At the r2SCAN level, ordered Cs0.5Li0.5I (P4/nmm) (remark: without LO-TO splitting) shows a maximum zone-center phonon frequency (no LO-TO splitting) of 321 cm-1.
At the TM level, Zr2Se (P6_3/mmc) ((11-20) in-plane biaxial strain of +1.5%) shows a calculated band gap of 0.0 eV.
According to LDA, ZrSn3S7Te (P3m1) (remark: doubtful: it includes the strain energy of another functional's geometry) has a heat of formation of -0.8 eV atom⁻¹.
At the HSE12s level, AuTa (Cmcm) shows a bulk modulus B_0 of 196 GPa.
According to LDA, KMg4Sb3 (R-3m) has a V/N of 29 Å³/atom.
At the PBEsol level, FeScO3 (Amm2) (remark: not the ground state) shows a density of states within about 0.2 eV of the Fermi energy of 0.386 states/eV per atom, a spin polarization P close to the Fermi level of -40.02 %, a VRH shear modulus G of 44.09 GPa, a Hill Young's modulus E_H of 116.8 GPa, a largest atomic spin magnetic moment of 3.286 Bohr magnetons and a Poisson's ratio from the Hill-averaged bulk and shear moduli of 0.325. Experimentally, FeScO3 (R3c) has an ordered moment of 3.71 μB (for Fe, roughly, at 5 K).
According to SCAN+rVV10, ordered Cd0.5Hg0.25Zn0.25Te (Pm) (remark: doubtful: it includes the strain energy of another functional's geometry) has a formation energy referenced to the Pm phases of Cd3ZnTe4 and Hg3ZnTe4 of 2.018 meV per atom.
According to HSE06, RhAl2 (C2/m) (remark: doubtful: it includes the strain energy of another functional's geometry) has a heat of formation of -0.8 eV atom⁻¹.